Computed values

compound & space group & system & method & result & experiment \\
\hline
caesium silver indium chloride double perovskite & - & - & GGA-PBEsol & bulk modulus 32 GPa & - \\
B1 MgS & - & at 5 GPa & GGA-PBEsol & volume 16.4 Å³/atom & MgS (Fm-3m) at ambient pressure: volume 17.61 Å³/atom (diffraction) \\
LaNi$_2$B$_2$C & No. 139 & - & GGA-PBEsol & resistivity from phonons at 300 K (in the basal plane) 12.84 μΩ cm; resistivity from phonons at 300 K (along c) 21.62 μΩ cm; electron-phonon coupling constant λ 0.292; electrons' mean free path at 300 K 8.886 nm & - \\
epsilon-TaN & No. 189 & - & GGA-PBEsol & resistivity from phonons at 300 K (in the basal plane) 10.61 μΩ cm; resistivity from phonons at 300 K (along c) 10.84 μΩ cm; electron-phonon coupling constant λ 0.113; electrons' mean free path at 300 K 33.52 nm & resistivity 128 μΩ cm (ε) \\